monoclinic Pb$_{2}$Sn$_{2}$Se$_{2}$TeS (Cm, No. 8), +1.6% uniaxial strain parallel to [010] by PET-OMAD-S (machine-learned potential) => lowest optical phonon at the zone centre (negative if imaginary) 16.13 cm⁻¹
tetragonal diindium pentatelluride (In$_{2}$Te$_{5}$) (I4/m, No. 87), (001)-plane biaxial strain: -4.5%, cell clamped out of plane by DFT-HSE06 => calculated band gap 1.2 eV
MnP-type nickel monosilicide (Pnma, No. 62), +2% (100) biaxial strain by DFT-r2SCAN => longest distance from Si to its first shell of neighbours 2.660 Å, strain normal to the (100) plane -1.653 %
rhombohedral Nb$_{2}$Os$_{3}$Sn$_{2}$ intermetallic (R3m, No. 160) by MACE-MPA-0 (machine-learned potential) => lowest optical phonon at the zone centre (negative if imaginary) 81.16 cm⁻¹
orthorhombic lanthanum gold zinc germanide LaAuZn$_{2}$Ge (Fmm2, No. 42) by DFT-r2SCAN => density of states within about 0.4 eV of the Fermi level 0.366 states/eV per atom
tetragonal Ag$_{2}$InGa intermetallic (P4/mmm, No. 123) by DFT-PBEsol => volume 18 Å³ per atom
Al2Ir (Pmmm) by optB86b-vdW => density of states within about 0.2 eV of the Fermi level 0.323 states/eV per atom
cubic TiAgZn$_{2}$ intermetallic (Fm$\bar{3}$m, No. 225) by DFT-r2SCAN (remark: without LO-TO splitting) => highest zone-center phonon frequency 242 cm⁻¹
In4Te3 (R-3m) by DFT-r2SCAN => calculated band gap 0.0 eV [experimental value: In4Te3 (Pnnm): band gap = 0.46 eV]
tetragonal lanthanum rhodium nickel boride LaRh$_{2}$NiB (P4/mmm, No. 123) by MACE-MPA-0 (machine-learned potential) => elastic constant C44 27.46 GPa, Poisson's ratio (Hill average) 0.359, longitudinal speed of sound in a polycrystal 4.671 km/s, transverse speed of sound in a polycrystal 2.189 km/s, elastic Debye temperature 296.3 K
tetragonal Hf$_{3}$Ru$_{2}$Pd intermetallic (P4/mmm, No. 123) by DFT-HSE06 (remark: doubtful: it includes the strain energy of another functional's geometry) => formation energy -0.9 eV per atom
cubic Ir$_{2}$ZnAl intermetallic (Fm$\bar{3}$m, No. 225) by DFT-PBEsol => resistivity at 300 K 3 μΩ cm
NbW2MoSi8 (Cmmm) by optB86b-vdW => density of states within about 0.4 eV of the Fermi level 0.223 states/eV per atom
tetragonal LiCa$_{2}$NTe (P4/mmm, No. 123) by DFT-r2SCAN => mean electron effective mass 0.32 electron masses
trigonal NiAuPb$_{2}$ intermetallic (P$\bar{3}$m1, No. 164) by DFT-HSE06 => formation energy 0.0 eV per atom
tetragonal SrCuPtGa$_{2}$ intermetallic (I$\bar{4}$m2, No. 119) by optPBE-vdW => density of states within about 0.2 eV of the Fermi level 0.491 states/eV per atom